Computed values

Ga3PAs2 (space group P3m1); GGA-PBEsol; a-axis lattice constant: 3.949 Å; cell parameter along the c axis: 9.673 Å; D_calc: 4.956 g/cm^3; mean NN distance: 2.400 Å
Ru7Rh3 (space group P3m1), +1% biaxial strain in the (10-10) plane; PET-MAD-S 1.6 (machine-learned potential); E_strain: 4.182 meV per atom; mean biaxial stress (tension positive): 4.953 GPa
ilmenite-type KSbO3; DFT-LDA (remark: doubtful); harmonic mean of the directional hole effective masses: 4.228 mₑ
α-Ta; GGA-PBEsol; mean atomic volume: 17.7 Å3/atom; vs measured: volume = 18.01 Å³/atom (diffraction)
ZrSnSe2Te2 (space group P-6m2, No. 187), external pressure of 3 GPa; PBE+D3(BJ); average DOS within approximately ±0.2 eV of the Fermi level: 0.431 states/eV per atom
BiI (space group P63/mmc); optB88-vdW (remark: doubtful: it includes the strain energy of another functional's geometry); relative total energy (C2/m phase taken as zero): 732.2 meV per atom
WMoS4, sheet; GGA-PBE; valence band maximum below the vacuum level: 5.74 eV
SnSi2O6 (space group C2), +0.8% biaxial strain in the (001) plane; GGA-PBE; electron effective mass m*: 0.58 mₑ
wurtzite GaN, wurtzite starting geometry; PET-OMat-S (machine-learned potential) (remark: doubtful: it includes the strain energy of another functional's geometry); ΔEf: -0.52 eV atom⁻¹; vs measured: formation enthalpy = -130 kJ/mol (a quantity whose measured values have been debated)
La4Y2O9 (space group R3), -0.5% biaxial strain in the (0001) plane; MACE-MPA-0 (machine-learned potential) (remark: without LO-TO splitting); top zone-centre optical mode: 511 cm^-1
LiIrF6 (space group R-3); r²SCAN; magnetic moment per atom: 0.25 Bohr magnetons per atom
WSSe (space group P-3m1, No. 164), +1.2% uniaxial deformation along [1-100]; DFT-LDA; theoretical VBM–CBM gap: 0.63 eV; vs measured: WSSe (P3m1): optical gap = 1.9 eV (film, 1 layer, 0 K, photoluminescence)
rhombohedral CsGeBr3 (space group R3m, No. 160), -2% isotropic strain within the (0001) plane; GW (G₀W₀@PBE); theoretical min. direct gap: 2.613 eV
TiO2(B) (space group C2/m); GGA-PBEsol; shortest Ti–X distance (X any atom): 1.768 Å
Sn (space group Fm-3m, No. 225), +2.4% strain along the [111] axis, no transverse cell relaxation; r²SCAN; average DOS within approximately ±0.2 eV of the Fermi level: 0.507 states/eV per atom; average Fermi velocity: 15.72 10⁵ m/s
Al6P5N (space group P31m), +2.4% biaxial strain in the (0001) plane; LAK; E_strain: 15.25 meV per atom; mean biaxial stress (tension positive): 5.323 GPa
Ti4Si3Ge (space group P2/m), -1.2% biaxial strain in the (001) plane; PET-OMat-S (machine-learned potential); E_strain: 2.258 meV per atom; mean biaxial stress (tension positive): -2.029 GPa
TiSi2C3 (space group P63mc); GGA-PBEsol; theoretical min. direct gap: 1.097 eV
Sc5GaN6 (space group C2/m, No. 12); GGA-PBEsol (remark: doubtful: the gap is so narrow that the bands may be inverted); harmonic mean of the directional hole effective masses: 0.452 mₑ
MgZn2O3 (space group P-3m1, No. 164), external pressure of 9 GPa; PBE+D4; theoretical min. direct gap: 2.142 eV; vs measured: MgZn2O3 (alloy, P63mc): band gap = 3.99 eV (film, optical transmission)
SiC (space group P3m1, No. 156); non-SCC DFTB (tight binding); energy relative to wurtzite: -9.66 meV per atom
Sn2CGe (space group Pmm2, No. 25); GGA-PBEsol; D_calc: 6.336 g/cm^3; mean NN distance: 2.233 Å; a-axis lattice constant: 3.286 Å; b lattice parameter: 4.288 Å; cell parameter along the c axis: 5.991 Å
YAlN2 (space group P4/mmm, No. 123); GGA-PBE; electron effective mass m*: 0.07 mₑ
TiCo6Ge6 (space group P6/mmm, No. 191), +1% isotropic strain within the (11-20) plane; GGA-PBE; theoretical VBM–CBM gap: 0.00 eV
CdZn3S2Se2 (space group P3m1, No. 156), -2.4% uniaxial deformation along [1-100]; AM05; theoretical min. direct gap: 0.612 eV
GaAl2Sb3 (space group Imm2, No. 44), -2% uniaxial deformation along [010]; GGA-PBE; electron effective mass m*: 0.14 mₑ
SbI3Cl8 (space group P-1, No. 2); optB88-vdW (remark: doubtful); harmonic mean of the directional hole effective masses: 3.015 mₑ
NaLiS2 (space group P6_3/mmc, No. 194); DFT-LDA (remark: without LO-TO splitting); top zone-centre optical mode: 399 cm^-1
Ag5CuSn6 (space group P-3m1, No. 164), -1.5% isotropic strain within the (0001) plane; r²SCAN (remark: doubtful); E_strain: 4.698 meV per atom
Ca2TiSnO6 (space group P4/mmm, No. 123); GGA-PBEsol; ΔEf: -2.66 eV atom⁻¹
Au9HgSn2 (space group C2, No. 5); r²SCAN; a-axis lattice constant: 9.084 Å; b lattice parameter: 5.217 Å; cell parameter along the c axis: 9.934 Å; D_calc: 16.26 g/cm^3; mean NN distance: 2.887 Å; angle β between the conventional lattice vectors a and c: 106.5 degrees
NiZnTe2 (space group R3m, No. 160); DFT-LDA; ΔEf: -0.14 eV atom⁻¹